Simulation summary

Within PBE0, wurtzite AlN (P63mc) is found to have a calculated Eg of 6.34 eV. Experiment gives it a band gap of 6.2 eV (wurtzite, 298 K).
Within HSE06, CsCl-type NiMn ([111] axis strained uniaxially by +4.5%) is found to have a calculated Eg of 0.00 eV. Experiment gives unstrained NiMn (L1_0, P4/mmm) a band gap of 0 eV (a metal, no gap).
Within r2SCAN+D3(BJ)-ATM, K4Cu4SeS3 (Imm2) (+2.4% biaxial strain in the (010) plane) is found to have a calculated Eg of 0.62 eV.
tetragonal LaCo₂B₂ (I4/mmm) was studied in optB88-vdW, where its calculated Eg equals 0.00 eV. When it is measured, the band gap is 0 eV (metallic, no gap).
Within HSE06, Ru2C (Pnnm) is found to have a calculated Eg of 0.00 eV.
Within PBE0, hexagonal NaTe (P6₃/mmc) (in the unit cell of NaSe) is found to have a calculated Eg of 1.54 eV.
Within PBEsol, monoclinic MgZn₃Se₂STe (Cm) is found to have a calculated Eg of 1.16 eV.
Within HSE06, orthorhombic Cs₂P₂SO₅ (Imm2) (biaxially strained by -2% in the (001) plane) is found to have a calculated Eg of 5.58 eV.